Computed values

Task: estimate the PET-OMat-S (machine-learned potential) result for In2CuCl3 [P-3m1] (remark: doubtful: it relaxed to a cell whose proportions differ from the given one's by over 8%).
Answer: volume per atom 25.5 A^3/atom

Q: What does DFT (LDA) give for the strontium hafnium titanium oxide Sr₂HfTiO₆ [Amm2, #38]?
A: The volume per atom is 12.6 A^3/atom.

Task: estimate the PET-MAD-S 1.6 (machine-learned potential) result for the hafnium zirconium oxide Hf₂ZrO₆ [P3̄m1, #164] (at 5 GPa).
Answer: volume per atom 10.6 A^3/atom

Task: estimate the DFT (PBEsol) result for Ge₅SnSiC₅ [Pm, #6].
Answer: volume per atom 13.9 A^3/atom

Task: estimate the DFT (PBEsol) result for the cadmium zinc selenide Cd₃ZnSe₄ [Pmc2₁, #26].
Answer: volume per atom 26.6 A^3/atom

Task: estimate the DFT (PBEsol) result for Sb [I4₁/amd, #141].
Answer: volume per atom 28.2 A^3/atom
As measured, Sb (R-3m) has a volume of 30.20 Å³/atom (diffraction).

Task: estimate the MACE-MPA-0 (machine-learned potential) result for the sodium lanthanum titanium oxide NaLaTi₂O₆ [P4/mmm, #123].
Answer: volume per atom 12.0 A^3/atom

Task: estimate the PBE+D3(BJ) result for Ru₂Br₃I₃ [Amm2, #38] ((100) plane strained biaxially by -0.8%).
Answer: volume per atom 28.3 A^3/atom